Task: estimate the HSE06@PBE result for the (001) surface of tetragonal γ-lithium aluminum oxide (7.9 Å thin film).
Answer: computed minimum direct band gap 5.401 eV

Q: What does PET-MAD-S 1.6 (machine-learned potential) give for the (010) surface of TiSi in Cmmm (8.4 Å film)?
A: The surface formation energy is 1.28 J/m^2.

Q: What does DFT-PBEsol give for the (11-20) surface of AlInSe3 in R3c, no. 161 (10.0 Å thin film)?
A: The average distance from each atom to its closest neighbor is 2.486 Å, the slab thickness between the outermost nuclei is 9.822 Å and the shortest interatomic distance is 2.400 Å.

Task: estimate the rev-vdW-DF2 result for NbW3Se3S5 in Pm.
Answer: enthalpy of formation -0.74 eV atom⁻¹

Task: estimate the DFT-PBE result for the (11-20) surface of AuNiSn2 in P-3m1, no. 164 (8.4 Å thin film).
Answer: work function φ 4.49 eV

Task: estimate the DFT-PBEsol result for the (11-20) surface of Co2NiSi6 in P-3m1 (3.8 Å film).
Answer: average distance from each atom to its closest neighbor 2.274 Å, slab thickness between the outermost nuclei 2.085 Å and shortest interatomic distance 2.255 Å

Task: estimate the DFT-PBEsol result for the (100) surface of BaPb in Cmcm (10.6 Å film).
Answer: average distance from each atom to its closest neighbor 3.315 Å, slab thickness between the outermost nuclei 8.144 Å and shortest interatomic distance 3.028 Å

When undoped Sn3N4 (γ, spinel, Fd-3m) is measured, the band gap is 1.55 eV.
Q: What does rSCAN give for a neutral nitrogen monovacancy (VN) in spinel tin nitride (28 atoms/cell)?
A: The computed width of the largest electronic gap close to EF is 0.509 eV and the computed energy gap between occupied and unoccupied states is 0.000 eV.

Q: What does DFT-PBEsol give for the (101) surface of LaRu2P2 in I4/mmm (11.3 Å film)?
A: The average distance from each atom to its closest neighbor is 2.456 Å, the slab thickness between the outermost nuclei is 10.21 Å and the shortest interatomic distance is 2.238 Å.

Task: estimate the DFT-PBEsol result for a neutral sulfur antisite on the selenium site (SSe) (site 2 of 4) in Pt3SSe4Te in Cm, no. 8 (27 atoms/cell) (remark: doubtful).
Answer: near-Fermi-level density of states (DOS, window half-width ≈ 0.4 eV) 0.270 states/eV per atom

Q: What does AM05 give for the (100) surface of orthorhombic ZnSiN2 in Pna21 (10.5 Å film)?
A: The E_vac − E_VBM is 5.46 eV.

Measurements on SnSe2 (P-3m1) find an electron affinity of 5.18 eV (n-type).
Task: estimate the DFT (LDA) result for a two-dimensional (2D) nanosheet of CdI2-type tin diselenide (3 layers thick).
Answer: electron affinity χ 5.51 eV

Task: estimate the DFT-PBEsol result for C5Hf4W in Immm, no. 71.
Answer: mass density 13.50 g cm⁻³, average distance from each atom to its closest neighbor 2.256 Å, lattice parameter along the a axis 3.215 Å, unit-cell parameter b 4.554 Å, unit cell dimension c 16.09 Å and average distance d_avg from Hf to the 6 nearest atoms 2.285 Å

Q: What does PBE+D3(BJ) give for SSeSn in P3m1, no. 156 (with -1.2% equibiaxial strain applied parallel to (0001))?
A: The lattice parameter along the a axis is 3.710 Å and the unit cell dimension c is 5.956 Å.

Q: What does PBE0@PBE give for CsRb2TaO8 in I-42m?
A: The computed VBM–CBM gap is 6.48 eV.

Task: estimate the PET-OMat-S+D3(BJ) (machine-learned potential) result for I4PbSn in P2/m, no. 10.
Answer: V/N 41.1 Å³/atom

Q: What does SevenNet-l3i5 (machine-learned potential) give for Eu substituting for In in InGa3N4 in P-43m (1 in 4)?
A: The substitutional energy is -0.26 eV.

Q: What does DFT-PBE give for the (110) surface of WGeSi in I4mm (9.2 Å film)?
A: The near-Fermi-level density of states (DOS, window half-width ≈ 0.2 eV) is 0.588 states/eV per atom.

Q: What does DFT (LDA) give for ordered AuBr0.5Cl0.5 in I-4m2, no. 119?
A: The V/N is 24.3 Å³/atom.

Task: estimate the SevenNet-l3i5 (machine-learned potential) result for the (100) surface of AlAs2In2Sb in Imm2, no. 44 (4.4 Å thin film).
Answer: surface formation energy 0.38 J/m^2

Q: What does DFT-PBEsol give for N3Nb2Ti in Cmcm, no. 63 (remark: without LO-TO splitting)?
A: The highest optical phonon frequency at Γ is 693 cm⁻¹.

Task: estimate the DFT-PBEsol result for a neutral hafnium antisite on the tantalum site (HfTa) in C3HfNbTa in Imm2, no. 44 (30 atoms/cell).
Answer: near-Fermi-level density of states (DOS, window half-width ≈ 0.4 eV) 0.281 states/eV per atom

Task: estimate the DFT-r2SCAN result for Ni2CuAl3 in P4mm.
Answer: near-Fermi-level density of states (DOS, window half-width ≈ 0.4 eV) 0.307 states/eV per atom

Task: estimate the DFT-PBEsol result for ordered Mg0.5Cd0.25Zn0.25O in R-3m, no. 166 (remark: doubtful).
Answer: orientationally averaged effective hole mass (harmonic average) 1.074 m0

Q: What does DFT-PBEsol give for the (100) surface of MnFeNi2 in I-4m2 (7.1 Å film) (remark: doubtful: it includes the strain energy of another functional's geometry)?
A: The surface formation energy is 2.79 J/m^2.

Task: estimate the DFT-PBE result for As3Hg2I in C2/c, no. 15 (remark: doubtful).
Answer: mean electronic dielectric constant ε∞ 16.33 and directionally averaged long-wavelength refractive index 4.041

Task: estimate the DFT-r2SCAN result for antimony at the tellurium position (SbTe) in ordered HgS0.5Te0.5 in R3m, no. 160 (1 of 7 replaced).
Answer: near-Fermi-level density of states (DOS, window half-width ≈ 0.4 eV) 0.169 states/eV per atom

Task: estimate the HSE06@PBE result for the (11-20) surface of ordered LiTa0.5Nb0.5O3 in R-3, no. 148 (7.8 Å thin film).
Answer: computed VBM–CBM gap 4.63 eV

Q: What does PBE+D3(BJ) give for a sheet of PdTiMoS6 in Cm (1 layer)?
A: The near-Fermi-level density of states (DOS, window half-width ≈ 0.2 eV) is 0.237 states/eV per atom.

Q: What does DFT (LDA) give for the (100) surface of SrAuSi3 in I4mm (6.6 Å film) (remark: doubtful: it includes the strain energy of another functional's geometry)?
A: The surface formation energy is 1.07 J/m^2.

In the lab, bulk CsI3 (Pnma) shows a band gap of 1.79 eV (single crystal).
Task: estimate the DFT-HSE06 result for the (001) surface of CsI3 in Pnma (10.5 Å film).
Answer: computed minimum direct band gap 2.824 eV

Experiment gives MgSiO3 (R-3) a highest zone-centre phonon of 802 cm⁻¹ (powder, 293 K, Raman spectroscopy).
Task: estimate the MACE-MPA-0 (machine-learned potential) result for magnesium metasilicate in C2/m, no. 12 (remark: without LO-TO splitting).
Answer: highest optical phonon frequency at Γ 995 cm⁻¹